ordered Hf0.5Ti0.5S2 (I41/amd) by MACE-MPA-0+D3(BJ) (machine-learned potential) => lowest optical phonon frequency at Γ (imaginary shown as negative) -36.40 1/cm
Hf3NbO8 (C222) by DFT-PBE (remark: doubtful) => N(E) within ~0.4 eV of E_F 0.330 states/eV per atom
Mg3SeTe2 (P3m1) by DFT-PBE => lowest optical phonon frequency at Γ (imaginary shown as negative) 35.44 1/cm, direction-averaged optical dielectric constant 5.288, long-wavelength refractive index n_∞ averaged over polarisation directions 2.300
YCl3 (P63/m) by DFT (LDA) => calculated minimum direct band gap 3.802 eV
ordered Ga1.5Al0.5O3 (R3), +3.6% uniaxial strain along [11-20] by HSE06@PBE => calculated band gap 4.77 eV [observed: Ga1.5Al0.5O3 (alloy, monoclinic beta, C2/m): band gap = 5.15 eV (film, XPS energy loss onset)]
CoNiGeSi (Pm), +2.25% shear strain between [001] and [010] by PET-OMat-S (machine-learned potential) => ΔE vs. the undeformed cell 1.713 meV per atom, shear stress τ 1.923 GPa
Al2Co3GeO8 (Imm2), -0.75% uniaxial strain along [100] by DFT-PBEsol => lattice parameter along the a axis 5.524 Å, b-axis length 5.805 Å, lattice constant c 8.332 Å, density 5.362 g/cm3, average nearest-neighbor distance 1.866 Å, shortest Ge–neighbor distance in the first coordination shell 1.821 Å
MgZnO2 (P3m1), +1.5% uniaxial strain along [0001] by DFT-PBEsol => lattice parameter along the a axis 3.250 Å, lattice constant c 20.86 Å, density 4.236 g/cm3, average nearest-neighbor distance 1.976 Å, shortest Mg–neighbor distance in the first coordination shell 1.964 Å, longest Mg bond length in the first coordination shell 1.994 Å
HgZnSeTe (R3m) by MACE-MPA-0 (machine-learned potential) => C44 13.53 GPa, ν (Hill average) 0.331, polycrystalline longitudinal elastic wave velocity v_l 3.077 km/s, transverse sound velocity v_t of the polycrystalline aggregate 1.546 km/s, Θ_D (elastic) 165.7 K
klockmannite CuSe by DFT-PBEsol => N(E) within ~0.4 eV of E_F 0.311 states/eV per atom
rock-salt InP (Fm-3m) by DFT-PBE => N(E) within ~0.2 eV of E_F 0.521 states/eV per atom, mean Fermi velocity ⟨v_F⟩ 7.268 10⁵ m/s
FeOCl, two-dimensional crystal by WC (remark: not the ground state) => N(E) within ~0.2 eV of E_F 0.858 states/eV per atom, spin polarisation in the vicinity of the Fermi level -32.55 %, maximum local spin moment 3.659 μB